According to r2SCAN meta-GGA, MgMnBi [P21/m] has a largest site-resolved magnetic moment of 3.92 Bohr magnetons, a saturation magnetisation μ_0M_s of 0.00 T, an absolute DOS spin polarization at EF of 0.0 % and a ferromagnetic stabilization energy relative to the lowest competing magnetic order of -7.6 meV per magnetic atom.
At the r2SCAN meta-GGA level, Rb2LiIrF6 [Fm-3m] shows a density of 5.74 g cm⁻³ and a cohesive energy of the solid of 4.10 eV/atom.
At the r²SCAN+U+rVV10 level, Ra2CrWO6 [I4/mmm] shows a V/N of 13.4 Å³ per atom.
At the r2SCAN meta-GGA level, Zn4CsSbP2 [R-3m] shows a V/N of 23.6 Å³ per atom.
According to r2SCAN meta-GGA, Ru7B3 [P6_3mc] has a V/N of 11.3 Å³ per atom. Experimentally, Ru7B3 (P63mc) has a volume of 11.37 Å³/atom (diffraction).
At the r2SCAN meta-GGA level, Al3FeMg2S8 [Imm2] shows an E_f of -1.21 eV/atom.
At the r2SCAN meta-GGA level, IrV2B2 [P4/mbm] shows a bulk modulus K of 295 GPa.
At the a learned potential, which relaxed it where DFT didn't level, Zn9Hf3La [P6mm] shows an equilibrium volume predicted by a machine-learned interatomic potential of 17.56 Å³ per atom, a ML-potential formation energy at its own relaxed geometry of -0.205 eV/atom and an E_hull (ML potential only, no DFT relaxation) of 70 meV per atom.
According to PBEsol+DMFT at 600 K, paramagnetic, technetium(VI) oxide [P6/mmm] (double counting: following, kelvin: 600) has a DMFT-calculated electronic gap of the paramagnet of 0.0 eV, a m*/m_DFT from DMFT of 1.2, a DMFT Sommerfeld coefficient per mole of formula units of 10.8 mJ/(mol K²), a largest dynamically screened local magnetic moment along a single axis in the paramagnetic phase (DMFT) of 0.3 Bohr magnetons and a largest equal-time local moment along one axis in DMFT of 1.69 Bohr magnetons.
At the r²SCAN+U level, MnWO4 [P2/c] shows a density of 7.23 g cm⁻³. Measurements on MnWO4 (P2/c) find a density of 7.12 g/cm³ (huebnerite).
At the r2SCAN meta-GGA level, caesium hexafluoroantimonate [P-31c] shows a density of 3.09 g cm⁻³ and a cohesive energy of the solid of 3.83 eV/atom.
According to HSE06 hybrid DFT, Bi2GaAlO6 [Pm] has a theoretical min. direct gap of 3.78 eV.
According to r2SCAN meta-GGA, RuPtO4 [Cmmm] has an E_f of -0.92 eV/atom.
According to r2SCAN meta-GGA, LaVRu4Ge3 [I4mm] has an E_f of -0.58 eV/atom.
According to r2SCAN meta-GGA, Zn2Li7F11 [P1] has a V/N of 9.4 Å³ per atom.
At the r²SCAN+rVV10 level, TlSbP2Se6 [P-31c] shows a density of 5.11 g cm⁻³, a decomposition energy ΔEd (compound minus competing phases) of 48 meV per atom and a cohesive energy of the solid of 3.06 eV/atom.
At the r2SCAN meta-GGA level, TiNiBaSeS2 [Cmcm] (no spin) shows a V/N of 20.6 Å³ per atom.
According to r²SCAN+U, Fe2Ba3O7 [Cmce] has an E_f of -2.33 eV/atom.
At the r²SCAN+U level, TiFe2CuO6 [P1] shows a density of 5.16 g cm⁻³ and a decomposition energy ΔEd (compound minus competing phases) of 74 meV per atom.
According to HSE06 hybrid DFT, MgTl2F4 [I4/mmm] has a theoretical min. direct gap of 4.70 eV.
At the r2SCAN meta-GGA level, Pd6Sc2B [P4/mmm] shows a V/N of 15.1 Å³ per atom.
According to HSE06 hybrid DFT, Be2CaN2 [P-3m1] has a theoretical min. direct gap of 4.25 eV, a density of 3.16 g cm⁻³ and a decomposition energy ΔEd (compound minus competing phases) of 89 meV per atom.
At the DFT (PBE) level, orthorhombic perovskite LuNdO3 (remark: 4f levels left out) shows a theoretical bandgap energy of 4.34 eV.
According to HSE06 hybrid DFT, Cu3NaSe2 [R3m] has a theoretical min. direct gap of 0.18 eV, a density of 5.51 g cm⁻³ and a decomposition energy ΔEd (compound minus competing phases) of 59 meV per atom.
According to r²SCAN+rVV10, indium trihydroxide [Cm] has a density of 4.06 g cm⁻³, a decomposition energy ΔEd (compound minus competing phases) of 79 meV per atom and a cohesive energy of the solid of 3.93 eV/atom. Experiment gives In(OH)3 (dzhalindite, Im-3) a density of 4.37 g/cm³ (given as specific gravity).
According to r2SCAN meta-GGA, NbSb [P6_3/mmc] has a shear modulus of elasticity of 65 GPa and a Young's modulus of 166 GPa.
At the r2SCAN meta-GGA level, GaNi3Hf3Si2 [P-62m] shows a density of 10.50 g cm⁻³, a decomposition energy ΔEd (compound minus competing phases) of 58 meV per atom, a cohesive energy of the solid of 5.80 eV/atom and a total density of states (TDOS) at EF of 0.39 per eV per atom.
According to r²SCAN+U, MoO2 [C2/m] has a theoretical bandgap energy of 0.00 eV.
At the PBEsol, Reuss's bound at 300 K level, NbV2 [Fd-3m] shows a Reuss lower bound on the bulk modulus at T = 300 K from GGA-PBEsol of 193 GPa.
At the HSE06 hybrid DFT level, barium zirconium borate [R-3] shows a net magnetic moment μ of 0.00 μB per atom.
At the r2SCAN meta-GGA level, BiLuO3 [Pna2_1] shows a density of 9.69 g cm⁻³, a decomposition energy ΔEd (compound minus competing phases) of 36 meV per atom and a cohesive energy of the solid of 5.56 eV/atom.
According to r2SCAN meta-GGA, In2Au4Sm [I4/mmm] (remark: 4f moments left out) has a net magnetic moment μ of 0.00 μB per atom.